With DFT-r2SCAN, we obtain for YSc<sub>2</sub>Pd<sub>3</sub> (P4/mmm) (-1.6% biaxial strain in the (001) plane) an a-axis lattice constant of 3.290 angstrom, a lattice parameter c of 10.37 angstrom, a mass per unit volume of 7.368 g cm⁻³, a mean nearest-neighbor separation of 2.850 angstrom, a smallest first-neighbour distance of palladium of 2.799 angstrom and a longest Pd bond length in the first coordination shell of 3.290 angstrom.

Calculations on C<sub>6</sub>H<sub>4</sub>N<sub>2</sub>Se (P2<sub>1</sub>/c) (at 3 GPa) with r2SCAN+D3(BJ) yield an a-axis lattice constant of 7.368 angstrom, a length of lattice vector b of 7.059 angstrom, a lattice parameter c of 10.79 angstrom, a mass per unit volume of 2.289 g cm⁻³, a mean nearest-neighbor separation of 1.194 angstrom and a smallest first-neighbour distance of carbon of 1.078 angstrom.

With HSE06+D3, we obtain for In<sub>2</sub>Al<sub>2</sub>Ga<sub>2</sub>Te<sub>5</sub>Se (Cm) (+3% uniaxial strain along [010]) an a-axis lattice constant of 17.68 angstrom, a length of lattice vector b of 4.229 angstrom, a lattice parameter c of 10.74 angstrom, a mass per unit volume of 4.874 g cm⁻³, a mean nearest-neighbor separation of 2.615 angstrom and a smallest first-neighbour distance of gallium of 2.426 angstrom.

Calculations on Y2VAsO8 (I-4) with DFT-r2SCAN yield an a-axis lattice constant of 5.020 angstrom, a lattice parameter c of 11.20 angstrom, a mass per unit volume of 5.081 g cm⁻³ and a mean nearest-neighbor separation of 1.822 angstrom.

Calculations on C<sub>2</sub>H<sub>5</sub>N<sub>7</sub>O<sub>4</sub> (P2<sub>1</sub>/c) (at 0.5 GPa) with r2SCAN+D3(BJ) yield an a-axis lattice constant of 7.739 angstrom, a length of lattice vector b of 9.792 angstrom, a lattice parameter c of 8.498 angstrom, a mass per unit volume of 1.971 g cm⁻³, a mean nearest-neighbor separation of 1.179 angstrom and a smallest first-neighbour distance of nitrogen of 1.023 angstrom.

With r2SCAN+D3(BJ), we obtain for benzene I (C<sub>6</sub>H<sub>6</sub>) (+2.25% biaxial strain in the (010) plane) an a-axis lattice constant of 6.748 angstrom, a length of lattice vector b of 7.152 angstrom, a lattice parameter c of 9.435 angstrom, a mass per unit volume of 1.139 g cm⁻³, a mean nearest-neighbor separation of 1.083 angstrom and a smallest first-neighbour distance of hydrogen of 1.082 angstrom. As measured, C6H6 (Pbca) has a = 6.914, b = 7.476, c = 9.563 Å (150 K, X-ray diffraction, on the paper's own axes).

Calculations on Al5Sb3Te3 (Pmm2) (+1% biaxial strain in the (001) plane) with DFT-HSE06 yield an a-axis lattice constant of 4.334 angstrom, a length of lattice vector b of 13.00 angstrom, a lattice parameter c of 6.107 angstrom, a mass per unit volume of 4.261 g cm⁻³, a mean nearest-neighbor separation of 2.631 angstrom and a smallest first-neighbour distance of tellurium of 2.562 angstrom.

With DFT-PBEsol, we obtain for NbRuCo<sub>4</sub> (F-43m) an a-axis lattice constant of 6.581 angstrom, a mass per unit volume of 10.02 g cm⁻³, a mean nearest-neighbor separation of 2.454 angstrom, a smallest first-neighbour distance of cobalt of 2.317 angstrom and a longest Co bond length in the first coordination shell of 2.337 angstrom.

With r2SCAN+D3(BJ), we obtain for PtNb<sub>2</sub>S<sub>4</sub>Se<sub>2</sub> (C2/m) an a-axis lattice constant of 12.17 angstrom, a length of lattice vector b of 3.308 angstrom, a lattice parameter c of 9.936 angstrom, a mass per unit volume of 6.110 g cm⁻³, a mean nearest-neighbor separation of 2.424 angstrom and an interaxial angle β in the conventional cell of 115.0 deg.

With HSE06+D3, we obtain for CH<sub>8</sub>AsN<sub>3</sub>O<sub>4</sub> (P2<sub>1</sub>/c) (at 4 GPa) an a-axis lattice constant of 5.531 angstrom, a length of lattice vector b of 12.65 angstrom, a lattice parameter c of 7.813 angstrom, a mass per unit volume of 2.443 g cm⁻³, a mean nearest-neighbor separation of 1.128 angstrom and a smallest first-neighbour distance of nitrogen of 1.009 angstrom. Experimentally, CH8AsN3O4 (P21/c) has a = 6.157, b = 13.705, c = 7.721 Å (single crystal, 295 K, single-crystal X-ray diffraction, on the paper's own axes).

Calculations on CaCuO<sub>2</sub> (Cmmm) with DFT-r2SCAN yield an a-axis lattice constant of 5.392 angstrom, a length of lattice vector b of 11.01 angstrom, a lattice parameter c of 3.149 angstrom, a mass per unit volume of 4.819 g cm⁻³, a mean nearest-neighbor separation of 2.059 angstrom and a smallest first-neighbour distance of oxygen of 1.931 angstrom.

Calculations on CsVN<sub>2</sub> (Fd-3m) with DFT-HSE06 yield an a-axis lattice constant of 8.280 angstrom, a mass per unit volume of 4.958 g cm⁻³, a mean nearest-neighbor separation of 2.203 angstrom, a smallest first-neighbour distance of nitrogen of 1.793 angstrom and a longest N bond length in the first coordination shell of 1.793 angstrom.

With DFT-r2SCAN, we obtain for Ga<sub>3</sub>AlNP<sub>3</sub> (Amm2) an a-axis lattice constant of 3.655 angstrom, a length of lattice vector b of 7.400 angstrom, a lattice parameter c of 10.43 angstrom, a mass per unit volume of 4.041 g cm⁻³ and a mean nearest-neighbor separation of 2.171 angstrom.

With DFT-r2SCAN, we obtain for LaIrPd (Imma) an a-axis lattice constant of 5.437 angstrom, a length of lattice vector b of 5.473 angstrom, a lattice parameter c of 7.797 angstrom, a mass per unit volume of 12.53 g cm⁻³, a mean nearest-neighbor separation of 2.885 angstrom and a smallest first-neighbour distance of lanthanum of 3.199 angstrom.

Calculations on C<sub>9</sub>H<sub>8</sub>BrNO (P-1) with rVV10 yield an a-axis lattice constant of 7.407 angstrom, a length of lattice vector b of 7.450 angstrom, a lattice parameter c of 9.120 angstrom, a mass per unit volume of 1.882 g cm⁻³ and a mean nearest-neighbor separation of 1.191 angstrom. Experimentally, C9H8BrNO (P-1) has a = 7.471, b = 7.526, c = 9.411 Å (298 K, X-ray diffraction, on the paper's own axes).

With r2SCAN+rVV10, we obtain for molybdenum oxydibromide (MoOBr<sub>2</sub>) (C2/m) (at 6 GPa) an a-axis lattice constant of 12.69 angstrom, a length of lattice vector b of 3.738 angstrom, a lattice parameter c of 6.695 angstrom, a mass per unit volume of 5.907 g cm⁻³, a mean nearest-neighbor separation of 2.207 angstrom and a smallest first-neighbour distance of oxygen of 1.869 angstrom.

With r2SCAN+rVV10, we obtain for TiHfTaSe6 (P3m1) an a-axis lattice constant of 3.599 angstrom, a lattice parameter c of 18.53 angstrom, a mass per unit volume of 7.040 g cm⁻³ and a mean nearest-neighbor separation of 2.604 angstrom.

Calculations on ordered In<sub>0.5</sub>Ga<sub>0.5</sub>P<sub>0.75</sub>As<sub>0.25</sub> (Pm) (-0.75% biaxial strain in the (001) plane) with DFT-r2SCAN yield an a-axis lattice constant of 6.953 angstrom, a length of lattice vector b of 4.017 angstrom, a lattice parameter c of 7.068 angstrom, a mass per unit volume of 4.779 g cm⁻³, a mean nearest-neighbor separation of 2.428 angstrom and a smallest first-neighbour distance of phosphorus of 2.369 angstrom.

With DFT-r2SCAN, we obtain for In<sub>4</sub>NAs<sub>3</sub> (Pmm2) (+1.5% biaxial strain in the (001) plane) an a-axis lattice constant of 4.176 angstrom, a length of lattice vector b of 8.452 angstrom, a lattice parameter c of 5.652 angstrom, a mass per unit volume of 5.810 g cm⁻³, a mean nearest-neighbor separation of 2.422 angstrom and a smallest first-neighbour distance of indium of 2.203 angstrom.

With DFT-PBEsol, we obtain for Ce<sub>2</sub>Pt<sub>4</sub>ZnSn<sub>3</sub> (P-4m2) an a-axis lattice constant of 4.413 angstrom, a lattice parameter c of 10.74 angstrom, a mass per unit volume of 11.77 g cm⁻³, a mean nearest-neighbor separation of 2.740 angstrom, a smallest first-neighbour distance of tin of 2.552 angstrom and a longest Sn bond length in the first coordination shell of 2.631 angstrom.

With DFT-r2SCAN, we obtain for La<sub>2</sub>CuIrAs<sub>2</sub>O<sub>2</sub> (P-4m2) (-1.5% biaxial strain in the (001) plane) an a-axis lattice constant of 4.084 angstrom, a lattice parameter c of 8.655 angstrom, a mass per unit volume of 8.229 g cm⁻³, a mean nearest-neighbor separation of 2.407 angstrom, a smallest first-neighbour distance of iridium of 2.437 angstrom and a longest Ir bond length in the first coordination shell of 2.437 angstrom.

Calculations on Ag<sub>2</sub>SnS<sub>2</sub>Te (Cmc2<sub>1</sub>) (+0.5% uniaxial strain along [100]) with DFT-HSE06 yield an a-axis lattice constant of 12.57 angstrom, a length of lattice vector b of 7.414 angstrom, a lattice parameter c of 7.102 angstrom, a mass per unit volume of 5.280 g cm⁻³, a mean nearest-neighbor separation of 2.509 angstrom and a smallest first-neighbour distance of sulfur of 2.379 angstrom.

Calculations on CuBi (Pmma) with r2SCAN+D3(BJ) yield an a-axis lattice constant of 5.113 angstrom, a length of lattice vector b of 4.207 angstrom, a lattice parameter c of 7.964 angstrom, a mass per unit volume of 10.57 g cm⁻³, a mean nearest-neighbor separation of 2.642 angstrom and a smallest first-neighbour distance of copper of 2.541 angstrom. In the lab, it shows a = 5.189, b = 4.231, c = 7.867 Å (orthorhombic, Co2InTb type, 100 K, Pmma setting, synchrotron powder XRD, on the paper's own axes).

Calculations on RbSeO<sub>2</sub>F (P2<sub>1</sub>/m) (+0.8% biaxial strain in the (001) plane) with DFT-HSE06 yield an a-axis lattice constant of 4.696 angstrom, a length of lattice vector b of 6.380 angstrom, a lattice parameter c of 7.577 angstrom, a mass per unit volume of 3.314 g cm⁻³, a mean nearest-neighbor separation of 1.957 angstrom and a smallest first-neighbour distance of fluorine of 1.863 angstrom.

Calculations on HfPdCu (I4mm) with DFT-r2SCAN yield an a-axis lattice constant of 3.379 angstrom, a lattice parameter c of 8.359 angstrom, a mass per unit volume of 12.13 g cm⁻³, a mean nearest-neighbor separation of 2.763 angstrom, a smallest first-neighbour distance of hafnium of 2.767 angstrom and a longest Hf bond length in the first coordination shell of 2.784 angstrom.

With DFT-r2SCAN, we obtain for Pt<sub>5</sub>SnSb (P4/mmm) an a-axis lattice constant of 4.008 angstrom, a lattice parameter c of 7.684 angstrom, a mass per unit volume of 16.36 g cm⁻³, a mean nearest-neighbor separation of 2.736 angstrom, a smallest first-neighbour distance of tin of 2.834 angstrom and a longest Sn bond length in the first coordination shell of 2.858 angstrom.

With DFT-r2SCAN, we obtain for HfPd6Ag (Cmmm) (P4/mmm order) an a-axis lattice constant of 5.609 angstrom, a length of lattice vector b of 5.612 angstrom, a lattice parameter c of 7.981 angstrom, a mass per unit volume of 12.23 g cm⁻³ and a mean nearest-neighbor separation of 2.789 angstrom.

Calculations on Mg<sub>4</sub>Co (Ibam) with DFT-PBEsol yield an a-axis lattice constant of 5.982 angstrom, a length of lattice vector b of 12.64 angstrom, a lattice parameter c of 5.103 angstrom, a mass per unit volume of 2.688 g cm⁻³ and a mean nearest-neighbor separation of 2.617 angstrom.

With DFT-r2SCAN, we obtain for VCrB<sub>8</sub> (Pmn2<sub>1</sub>) (at 8 GPa) an a-axis lattice constant of 2.832 angstrom, a length of lattice vector b of 10.94 angstrom, a lattice parameter c of 4.732 angstrom, a mass per unit volume of 4.292 g cm⁻³, a mean nearest-neighbor separation of 1.796 angstrom and a ⟨d⟩ from the V site to its 12 NNs of 2.179 angstrom.

Calculations on C<sub>2</sub>N<sub>2</sub>O<sub>6</sub>S<sub>2</sub> (C2/c) (at 6 GPa) with r2SCAN+D3(BJ) yield an a-axis lattice constant of 6.325 angstrom, a length of lattice vector b of 7.322 angstrom, a lattice parameter c of 10.92 angstrom, a mass per unit volume of 2.794 g cm⁻³, a mean nearest-neighbor separation of 1.347 angstrom and a smallest first-neighbour distance of nitrogen of 1.276 angstrom.

Calculations on C<sub>3</sub>H<sub>9</sub>ISn (P2<sub>1</sub>/m) with rVV10 yield an a-axis lattice constant of 6.638 angstrom, a length of lattice vector b of 8.163 angstrom, a lattice parameter c of 6.822 angstrom, a mass per unit volume of 2.614 g cm⁻³, a mean nearest-neighbor separation of 1.297 angstrom and an interaxial angle β in the conventional cell of 92.31 deg.

Calculations on C<sub>10</sub>H<sub>6</sub>Se<sub>2</sub> (P-1) with HSE06+D3 yield an a-axis lattice constant of 5.730 angstrom, a length of lattice vector b of 7.945 angstrom, a lattice parameter c of 10.00 angstrom, a mass per unit volume of 2.145 g cm⁻³, a mean nearest-neighbor separation of 1.237 angstrom and a smallest first-neighbour distance of selenium of 1.869 angstrom.